In2NP (space group R3m) by LDA => cell parameter a 3.780 Å, lattice parameter c 18.99 Å, mass density 5.822 g/cm3, average nearest-neighbor distance ⟨dNN⟩ 2.245 Å, average nearest-neighbor distance for indium atoms 2.200 Å
willemite-II N4Si3 (space group I-43d), O incorporated on the N sublattice (ON), sublattice concentration 1/16 by LDA => cell parameter a 6.441 Å, mean distance between the dopant and its 3 nearest neighbours 1.811 Å, relative variation of the volume per atom 0.702 %
B3P2Sb (space group P3m1) by PBE => cell parameter a 3.394 Å, lattice parameter c 8.352 Å
ferroelectric NNaO2 by r2SCAN => cell parameter a 3.457 Å, lattice parameter b 5.383 Å, lattice parameter c 5.498 Å; vs observed: a = 3.518, b = 5.382, c = 5.535 Å (120 K, on the paper's own axes)